When NbVN2 [Cm] is calculated with MACE-MPA-0 (machine-learned potential), the mean atomic volume is 10 Å^3/atom.
We ran DFT (PBE) on Hf3ZrO8 [Amm2] (+0.8% isotropic strain within the (001) plane) and found that its mean atomic volume is 11 Å^3/atom.
When Ge2BiSb3Te8 [R3m] (-0.5% biaxial strain in the (0001) plane) is calculated with DFT (PBE), the mean atomic volume is 31 Å^3/atom.
We ran PET-OMAD-S (machine-learned potential) on InGa3O6 [R3] (+2.4% uniaxial strain along [0001]) and found that its mean atomic volume is 11 Å^3/atom.
We ran DFT (PBEsol) on CdCoO3 [P4/mmm] (P = 8 GPa) and found that its mean atomic volume is 10 Å^3/atom.
We ran PET-OMat-S (machine-learned potential) on HfZrVRe3 [P6_3mc] and found that its mean atomic volume is 17 Å^3/atom.
We ran PW91 on B1 indium(III) nitride and found that its mean atomic volume is 13 Å^3/atom. When InN (P63mc) is measured, the volume is 15.39 Å³/atom (diffraction).
We ran MEAM (force field) on Mn3Co2Ni [P4/mmm] and found that its mean atomic volume is 11 Å^3/atom.
When Cd6ZnS7 [I-4m2] is calculated with PET-OMat-S+D3(BJ) (machine-learned potential), the mean atomic volume is 24 Å^3/atom.
When W2TiRuO8 [P2/m] (+2% isotropic strain within the (001) plane) is calculated with DFT (PBEsol), the mean atomic volume is 11 Å^3/atom.
When LaScAl2O6 [Imm2] (P = 4.5 GPa) is calculated with DFT (PBEsol), the mean atomic volume is 10 Å^3/atom.
We ran SevenNet-l3i5+D3(BJ) (machine-learned potential) on PF5 (phosphorus(V) fluoride) [P6_3/mmc] and found that its mean atomic volume is 14 Å^3/atom.
We ran SevenNet-0 (machine-learned potential) on Sc2PbSnO6 [P4/mmm] and found that its mean atomic volume is 14 Å^3/atom.
When diamond-cubic Ge [Fd-3m] is calculated with SCAN, the mean atomic volume is 23 Å^3/atom. In the lab, it shows a volume of 22.64 Å³/atom (298 K, diffraction).
When RuPt [P4/mmm] (+0.8% biaxial strain in the (001) plane) is calculated with r2SCAN meta-GGA, the mean atomic volume is 15 Å^3/atom.
When GdNi2B2C (gadolinium nickel borocarbide) [I4/mmm] is calculated with rSCAN, the mean atomic volume is 11 Å^3/atom.
We ran DFT (PBE) on Ga3ScO6 [R3] and found that its mean atomic volume is 11 Å^3/atom.
When Sn2SSe3 [P3m1] is calculated with DFT-LDA (remark: doubtful: it relaxed to a cell whose proportions differ from the given one's by over 8%), the mean atomic volume is 24 Å^3/atom.
When MnP-type platinum monosilicide is calculated with MACE-MPA-0 (machine-learned potential), the mean atomic volume is 15 Å^3/atom. When PtSi (Pnma) is measured, the volume is 14.95 Å³/atom (diffraction).
When Al5GaP6 [P31m] is calculated with PET-MAD-S 1.6 (machine-learned potential), the mean atomic volume is 21 Å^3/atom.
We ran DFT (PBEsol) on YBi2O4Cl [P4/mmm] (+1.5% isotropic strain within the (110) plane) and found that its mean atomic volume is 17 Å^3/atom. Experiment gives unstrained YBi2O4Cl (P4/mmm) a volume of 16.46 Å³/atom (diffraction).
When AlB3N3As [Pmm2] is calculated with r2SCAN+D3(BJ), the mean atomic volume is 12 Å^3/atom.
When Au3Ag2Cu2Al2 [P3m1] is calculated with DFT (PBEsol), the mean atomic volume is 15 Å^3/atom.
We ran DFT (PBEsol) on Mg2ZnO3 [P-3m1] (+1.5% isotropic strain within the (0001) plane) and found that its mean atomic volume is 10 Å^3/atom.
When Li2H2SbCl [Pm] is calculated with PET-OMat-S (machine-learned potential), the mean atomic volume is 19 Å^3/atom.
When beta-MoNi4 is calculated with DFT (PBE), the mean atomic volume is 12 Å^3/atom. In the lab, it shows a volume of 11.66 Å³/atom (diffraction).
When W2GeSi3 [Cm] (-3.6% isotropic strain within the (001) plane) is calculated with DFT (PBE), the mean atomic volume is 13 Å^3/atom.
We ran PBE+D4 on BAlAsBi [P3m1] and found that its mean atomic volume is 22 Å^3/atom.
When AuSbO2 [R-3m] is calculated with DFT (PBEsol), the mean atomic volume is 17 Å^3/atom.
When Ag3Al5 [Amm2] (uniaxially strained by +0.75% along [001]) is calculated with PET-OMat-S (machine-learned potential), the mean atomic volume is 17 Å^3/atom.
We ran MACE-MPA-0 (machine-learned potential) on Ca2CrO4 [I4/mmm] (-1.5% biaxial strain in the (001) plane) and found that its mean atomic volume is 12 Å^3/atom.
When In4PAsSb2 [Ama2] is calculated with SevenNet-0 (machine-learned potential), the mean atomic volume is 32 Å^3/atom.